{"compound": "D019 Ti3In", "space_group": "P63/mmc", "system": "-0.5% biaxial strain in the (0001) plane", "method": "PBEsol+DMFT", "calculated energy gap [eV]": 0.00}
{"compound": "LiNaTe2Zn", "space_group": "P3m1", "system": "(0001) biaxial strain, ε = +3%", "method": "WC", "calculated energy gap [eV]": 0.63}
{"compound": "Co2SnTi", "space_group": "P4/mmm", "system": "(001) biaxial strain, ε = +0.5%", "method": "HSE06 hybrid DFT", "remark": "doubtful", "calculated energy gap [eV]": 0.00}
{"compound": "Cd2Cu4HfS8Sn", "space_group": "Amm2", "method": "DFT (PBEsol)", "calculated energy gap [eV]": 0.39}
{"compound": "CdPb2S3", "space_group": "Amm2", "method": "DFT (PBEsol)", "calculated energy gap [eV]": 0.41}
{"compound": "manganese monogermanide", "space_group": "P213", "system": "uniaxially strained by -3% along [001]", "method": "r2SCAN meta-GGA", "calculated energy gap [eV]": 0.00, "experiment": "unstrained MnGe (P213): band gap 0 eV (a metal, no gap)"}
{"compound": "Gd2NiO5Pb", "space_group": "Immm", "method": "DFT (PBEsol)", "calculated energy gap [eV]": 0.00}
{"compound": "LaGa2", "space_group": "P6/mmm", "system": "on the lattice of CaGa2", "method": "PBEsol+SOC", "calculated energy gap [eV]": 0.00, "experiment": "unstrained LaGa2 (P6/mmm): band gap 0 eV (a metal, no gap)"}
{"compound": "SbAlBr6", "space_group": "C2/m", "method": "DD-r²SCANH", "calculated energy gap [eV]": 4.88}
{"compound": "C5H5FIN", "space_group": "P21/m", "system": "at 4.5 GPa", "method": "HSE06+D3", "calculated energy gap [eV]": 2.76}
{"compound": "Mn6SSe4Te", "space_group": "P3m1", "method": "DFT-LDA", "calculated energy gap [eV]": 0.00}
{"compound": "HfMoN3W", "space_group": "Imm2", "system": "pressure: 5 GPa", "method": "HSE06 hybrid DFT", "calculated energy gap [eV]": 0.00}
{"compound": "Cs2I6W", "space_group": "Fm-3m", "method": "DFT (PBEsol)", "calculated energy gap [eV]": 0.00}
{"compound": "C6H4Br2O2S", "space_group": "Pc", "system": "+2% equibiaxial strain in (001), other strain components zero", "method": "DD-r²SCANH", "calculated energy gap [eV]": 5.68}
{"compound": "CdMgS2", "space_group": "P3m1", "system": "in the unit cell of MgZnS2", "method": "HSEsol", "calculated energy gap [eV]": 3.33}
{"compound": "C2H6Zn", "space_group": "P21/c", "method": "HSE12", "calculated energy gap [eV]": 5.95}
{"compound": "Co3Fe2Mn5", "space_group": "P4/mmm", "method": "DFT-LDA", "calculated energy gap [eV]": 0.00}
{"compound": "PZO", "space_group": "Amm2", "system": "[100], [010] shear strain component = +3%", "method": "HSE06 hybrid DFT", "calculated energy gap [eV]": 3.66}
{"compound": "MoN4WZn2", "space_group": "P-6m2", "method": "HSE06 hybrid DFT", "calculated energy gap [eV]": 0.93}
{"compound": "H6MnNaRb2", "space_group": "P-3m1", "method": "HSE06 hybrid DFT", "calculated energy gap [eV]": 2.54}
{"compound": "Ag3Al5IrPt", "space_group": "P4mm", "method": "BEEF-vdW", "calculated energy gap [eV]": 0.00}
{"compound": "Cd2Hg3S2Te3", "space_group": "Imm2", "method": "r2SCAN meta-GGA", "calculated energy gap [eV]": 0.00}
{"compound": "F12NiTa2", "space_group": "P-1", "method": "r²SCANh", "calculated energy gap [eV]": 5.41}
{"compound": "ClEu2H3", "space_group": "P-3m1", "system": "(0001) biaxial strain, ε = +0.8%", "method": "HSE06 hybrid DFT", "calculated energy gap [eV]": 1.31}
{"compound": "Bi2NiV6", "space_group": "P-62m", "method": "HSE06 hybrid DFT", "calculated energy gap [eV]": 0.00}
{"compound": "Ba3Bi4Sc2", "space_group": "C2/m", "system": "(100) biaxial strain, ε = -1.5%", "method": "evGW0@r²SCAN", "remark": "doubtful: the step to a band edge, which was taken from another method's bands, may not hold here", "calculated energy gap [eV]": 0.96}
{"compound": "Ca2In", "space_group": "I4/mmm", "method": "HSE06 hybrid DFT", "calculated energy gap [eV]": 0.00}
{"compound": "C3MoTaTi", "space_group": "C2/c", "method": "WC", "calculated energy gap [eV]": 0.00}
{"compound": "GeK2PbSnTe4", "space_group": "Cm", "method": "HSE06 hybrid DFT", "calculated energy gap [eV]": 1.18}
{"compound": "Al4AsN2Sb", "space_group": "P3m1", "system": "pressure: 20 GPa", "method": "r2SCAN meta-GGA", "calculated energy gap [eV]": 0.00}
{"compound": "LaSn2Ta2", "space_group": "I4/mmm", "system": "in the unit cell of LaTa2Ge2", "method": "HSE06 hybrid DFT", "calculated energy gap [eV]": 0.00}
{"compound": "FeNi2Pt2Si2", "space_group": "C2/m", "system": "parallel spin configuration", "method": "HSE06 hybrid DFT", "calculated energy gap [eV]": 0.00}